Crystal	Space group	Case	Method	Remark	Highest optical phonon frequency at Γ [cm⁻¹]	lab value
ordered InSe0.5S0.5	-	two-dimensional (2D) nanosheet, in-plane uniaxial ε = +1%, ⊥ shortest lattice translation	MACE-MPA-0 (machine-learned potential)	without LO-TO splitting	264	-
zinc-blende gallium nitride	-	-	PBE	without LO-TO splitting	517	highest zone-centre phonon = 552 cm⁻¹
ScAsSe2Te	R3m	on the lattice of ScSbSe2Te	r2SCAN+rVV10	without LO-TO splitting	250	-
delafossite copper aluminum oxide	R-3m, no. 166	(0001) plane strained biaxially by -2.4%	PBE	without LO-TO splitting	746	unstrained CuAlO2 (rhombohedral delafossite, R-3m): highest zone-centre phonon = 767.2 cm⁻¹ (Raman spectroscopy)
SnGeSi6	P-42m	at 0.5 GPa	SevenNet-0 (machine-learned potential)	without LO-TO splitting	404	-
RuRhCo2	P4/mmm	-	PET-OMat-S (machine-learned potential)	without LO-TO splitting	212	-
AgAu2	Immm, no. 71	(001) plane strained biaxially by -3%	PET-OMat-S (machine-learned potential)	without LO-TO splitting	137	-
cubic perovskite SnHfO3	-	P = 3 GPa	PBEsol	without LO-TO splitting	618	-
CdZnSSe	P3m1, no. 156	P = 6 GPa	MACE-MPA-0+D3(BJ) (machine-learned potential)	without LO-TO splitting	315	-
InSe	-	sheet	PBE+D3(BJ)+SOC	without LO-TO splitting	224	-
CuGaO2 (copper gallium oxide)	R3m, no. 160	-	PBEsol	without LO-TO splitting	552	CuGaO2 (rhombohedral delafossite, R-3m): highest zone-centre phonon = 729 cm⁻¹ (Raman spectroscopy)
alpha-silicon nitride	-	-	PBEsol	without LO-TO splitting	1014	highest zone-centre phonon = 1034 cm⁻¹ (powder, Raman spectroscopy at room temperature)